DFT results

crystal & symmetry & system & experimental value & method & remark & result \\
\hline
ZrNi$_{2}$Si$_{2}$ & I4/mmm, tetragonal & - & - & OFR2 & - & density of states within about 0.2 eV of the Fermi level 0.580 states/eV per atom \\
Co2FeSi & Fm-3m & - & ordered moment = 2.6 μB (L2_1 full Heusler, for Fe, 300 K, XMCD at L2) & LAK & - & density of states within about 0.2 eV of the Fermi level 0.143 states/eV per atom; spin polarisation near the Fermi level 95.66 %; largest spin moment on one atom 3.127 μB \\
Hf3Te5Se & R3 & - & - & rVV10 & - & density of states within about 0.2 eV of the Fermi level 0.214 states/eV per atom; shear modulus (Hill average) 19.33 GPa; Young's modulus (Hill average) 47.34 GPa; elastic constant C11 77.10 GPa; elastic constant C12 15.25 GPa; elastic constant C13 12.28 GPa \\
BaRhGeSi$_{2}$ & I4mm, tetragonal & - & - & HSEsol & - & density of states within about 0.2 eV of the Fermi level 0.327 states/eV per atom; shear modulus (Hill average) 43.44 GPa; Young's modulus (Hill average) 114.1 GPa; elastic constant C11 140.8 GPa; elastic constant C12 97.13 GPa; elastic constant C13 71.65 GPa \\
Nb$_{2}$ZnC & P6$_{3}$/mmc, hexagonal & (10$\bar{1}$0) in-plane biaxial strain of -1% & - & PBEsol & - & density of states within about 0.2 eV of the Fermi level 0.377 states/eV per atom; energy relative to the unstrained cell 2.921 meV/atom; mean in-plane stress, positive in tension -3.236 GPa \\
Ti2CoGe & F-43m & - & - & PBEsol & - & density of states within about 0.2 eV of the Fermi level 0.388 states/eV per atom; mean Fermi velocity 1.459 10⁵ m/s; spin polarisation near the Fermi level 26.64 %; shear modulus (Hill average) 53.74 GPa; Young's modulus (Hill average) 145.0 GPa; elastic constant C11 220.3 GPa \\
RbCsO$_{6}$ & Cmmm, orthorhombic & - & - & LDA & - & density of states within about 0.2 eV of the Fermi level 1.473 states/eV per atom \\
GaB$_{2}$As$_{3}$ & P3m1, trigonal & in the GaB$_{2}$P$_{3}$ lattice & - & rMS-RPBEl & - & density of states within about 0.2 eV of the Fermi level 0.088 states/eV per atom \\
BaRh$_{2}$Sn & R$\bar{3}$m, rhombohedral & ε_[0001] = -1.5%, uniaxial & - & r2SCAN+SOC & - & density of states within about 0.2 eV of the Fermi level 0.678 states/eV per atom; mean Fermi velocity 4.477 10⁵ m/s; energy relative to the unstrained cell 1.560 meV/atom; uniaxial stress, positive in tension -1.297 GPa \\
ZnCu & P-6m2 & - & - & HSE06 & - & density of states within about 0.2 eV of the Fermi level 0.256 states/eV per atom; mean Fermi velocity 12.19 10⁵ m/s \\
BaTi$_{2}$Ir$_{2}$ & I4/mmm, tetragonal & - & - & HSE06 & - & density of states within about 0.2 eV of the Fermi level 0.630 states/eV per atom \\
Nb$_{2}$VMoC$_{4}$ & R3m, rhombohedral & - & - & r2SCAN+SOC & - & density of states within about 0.2 eV of the Fermi level 0.429 states/eV per atom \\
MgSc$_{2}$Pd$_{3}$ & P4/mmm, tetragonal & 2.5 GPa & - & r²SCAN & doubtful & density of states within about 0.2 eV of the Fermi level 0.451 states/eV per atom \\
C15 NbCr$_{2}$ & - & ε_[110] = +2.4%, uniaxial & - & r²SCAN & - & density of states within about 0.2 eV of the Fermi level 0.984 states/eV per atom; energy relative to the unstrained cell 4.457 meV/atom; uniaxial stress, positive in tension 4.431 GPa \\
β1-Cu$_{3}$Al & Fm$\bar{3}$m, cubic & ε_[111] = -0.75%, uniaxial & - & MS-PBEl & - & density of states within about 0.2 eV of the Fermi level 0.261 states/eV per atom; mean Fermi velocity 11.94 10⁵ m/s; energy relative to the unstrained cell 0.947 meV/atom; uniaxial stress, positive in tension -2.235 GPa \\
ZnSnBi$_{2}$ & I$\bar{4}$2d, tetragonal & ε_[001] = -0.75%, uniaxial & - & r2SCAN+SOC & - & density of states within about 0.2 eV of the Fermi level 0.114 states/eV per atom; energy relative to the unstrained cell 0.197 meV/atom; uniaxial stress, positive in tension -0.239 GPa \\